We ran HSEsol on AlB5N6 (P-6m2) and found that its calculated lowest direct band-gap energy E_dir is 3.999 eV.
We ran hybrid DFT (HSE06) on hexagonal InGaAlP₃ (indium gallium aluminum phosphide) (P6₃mc) and found that its calculated lowest direct band-gap energy E_dir is 1.919 eV.
We ran r2SCAN+D3(BJ) on orthorhombic Sn₅ZnO₆ (tin zinc oxide) (Pmm2) (-2% uniaxial strain along [010]) and found that its calculated lowest direct band-gap energy E_dir is 1.598 eV.
When NaMgF3 (Cmcm) (started as Cmcm) is calculated with HSE06@PBE, the calculated lowest direct band-gap energy E_dir is 9.181 eV.
When cubic barium metatitanate (Pm-3m) (on the lattice of SrTiO3) is calculated with PBEsol0, the calculated lowest direct band-gap energy E_dir is 4.014 eV. As measured, unstrained BaTiO3 (Pm-3m) has a band gap of 3.41 eV (thermal gap from high-temperature equilibrium conductivity (above 600 C), conductivity minimum vs PO2).
When GeSiN2O (P21) (+0.75% biaxial strain in the (010) plane) is calculated with HSE06@PBE, the calculated lowest direct band-gap energy E_dir is 5.292 eV.
When a two-dimensional structure of Sn₃S₂Se₄ (+1.6% biaxial strain in its plane) is calculated with PBEsol+SOC, the calculated lowest direct band-gap energy E_dir is 0.880 eV.
When cubic strontium titanium trioxide (Pm-3m) (-2.4% uniaxial strain along [110]) is calculated with DFT-PBE, the calculated lowest direct band-gap energy E_dir is 2.111 eV. Experimentally, unstrained SrTiO3 (perovskite, Pm-3m) has a smallest direct gap of 3.75 eV (ellipsometry).
When trigonal YSc₅N₆ (yttrium scandium nitride) (P-3m1) is calculated with DFT (r2SCAN), the calculated lowest direct band-gap energy E_dir is 1.198 eV.
When a two-dimensional structure of PtZrTiS₆ (platinum zirconium titanium sulfide) is calculated with HSE03, the calculated lowest direct band-gap energy E_dir is 1.803 eV.
We ran LDA (VWN) on orthorhombic SiGeO₄ (Cmmm) and found that its calculated lowest direct band-gap energy E_dir is 2.628 eV.
When Zn3S2Se (Imm2) is calculated with HSEsol, the calculated lowest direct band-gap energy E_dir is 2.864 eV.